Crystal & Space group & Case & Theory & Remark & Result & observed \\
\hline
hexagonal Sc3Cu4Si2(10-10) surface & P-62m & 16.4 Å film & r²SCAN & - & mean distance to the nearest neighbour 2.519 Å; distance between the film's outermost nuclei 15.44 Å; shortest distance between two atoms 2.419 Å & - \\
MgCdSSe & Pmc21 & (010) surface, 21.5 Å film & HSE06 & - & computed smallest direct gap 2.676 eV & - \\
B2 RhAl & Pm-3m & Co substitutional on Rh (CoRh), 1 in 16 & PBEsol & - & substitution energy 1.09 eV & - \\
BaAg2GeS4 & I222 & (001) surface, 11.9 Å film & HSE06 & - & computed smallest direct gap 2.303 eV & - \\
hexagonal Hf3RhAu2Al3 & P-62m & - & PET-MAD-S 1.6 (machine-learned potential) & - & elastic constant C44 96.98 GPa; Poisson's ratio (Hill average) 0.299; longitudinal speed of sound in a polycrystal 4.513 km/s; transverse speed of sound in a polycrystal 2.416 km/s; elastic Debye temperature 309.2 K & - \\
orthorhombic ZrSnSe4 & Cmc2_1 & - & rVV10 & - & volume 27.4 Å³/atom & - \\
orthorhombic U2CoPtSn & Pmc2_1 & - & PBEsol & - & volume 19.1 Å³/atom & - \\
Au4Cu & I4/mmm & Pd substituting for Au (next to 8 Au and 4 Cu), 1 in 20 & r²SCAN & doubtful: the k-mesh, or the interpolation on it, may be too coarse & density of states within about 0.4 eV of the Fermi level 0.256 states/eV per atom & - \\
monoclinic Fe2PdNi6(001) surface & C2/m & 21.4 Å film & LDA & - & net magnetic moment 1.06 μB/atom & - \\
orthorhombic WAlO4(010) surface & Cmmm & 6.6 Å film & PBEsol & - & density of states within about 0.2 eV of the Fermi level 0.450 states/eV per atom & - \\
rhombohedral RuCo5Ni & R3m & - & PET-OMat-S (machine-learned potential) & - & formation energy 0.10 eV/atom & - \\
rhombohedral In3GaSe3S & R3m & - & r2SCAN+D3(BJ) & - & lattice constant a 3.914 Å; lattice constant c 49.68 Å & - \\
rhombohedral BaPtPd2Ga4 & R-3m & In substitutional on Ga (InGa) (13-fold site), 1 in 16 & HSE06 & - & density of states within about 0.4 eV of the Fermi level 0.308 states/eV per atom & - \\
triclinic Nb5Ni4P4 & P-1 & As substitutional on P (AsP), 1 in 8 & HSE06 & - & density of states within about 0.4 eV of the Fermi level 0.302 states/eV per atom & - \\
monoclinic ScInS3 & Cc & Sb substitutional on S (SbS) (next to 2 In and 1 Sc), 1 in 18 & GAM & - & net spin moment of the cell 0.997 μB; largest spin moment on one atom 0.244 μB & - \\
fluorite-type platinum dialuminide & Fm-3m & Bi dopant on an Al site, 1 in 16 & vdW-DF3-opt2 & - & density of states within about 0.4 eV of the Fermi level 0.388 states/eV per atom & - \\
orthorhombic Ca2Rh4NiB4 & Fmmm & - & LDA & doubtful: the average over energy may be far from the value at the Fermi level itself, and can even change the other way & density of states within about 0.4 eV of the Fermi level 0.197 states/eV per atom & - \\
orthorhombic ordered NbAs0.375P0.625 & Cmm2 & - & HSE06 & - & density of states within about 0.4 eV of the Fermi level 0.159 states/eV per atom & - \\
HfZrS2Se2 & - & isolated sheet & HISS+SOC & - & computed widest gap near the Fermi level 1.776 eV; computed gap between filled and empty levels 1.776 eV & - \\
cubic SrY2O4 & Fd-3m & - & MACE-MPA-0 (machine-learned potential) & - & volume 17.1 Å³/atom & SrY2O4 (Pnma): volume = 14.58 Å³/atom (diffraction) \\
BaCuSi & P4/nmm & (100) surface, 8.3 Å film & r²SCAN & - & mean distance to the nearest neighbour 2.619 Å; distance between the film's outermost nuclei 6.562 Å; shortest distance between two atoms 2.247 Å & - \\
trigonal K2AlF6(10-10) surface & P-3m1 & 9.7 Å film & r2SCAN+D3(BJ)-ATM & doubtful: a missing or small moment may come from starting with too little spin, or none & computed band gap 0.00 eV & - \\
tetragonal Y4RuNi3(110) surface & P4/mmm & 11.8 Å film & PET-OMat-S (machine-learned potential) & - & surface energy 1.13 J/m2 & - \\
cubic Ti3Si & Pm-3n & neutral O at an interstitial site (O_i), 32-atom cell & PBEsol & - & density of states within about 0.4 eV of the Fermi level 1.262 states/eV per atom & - \\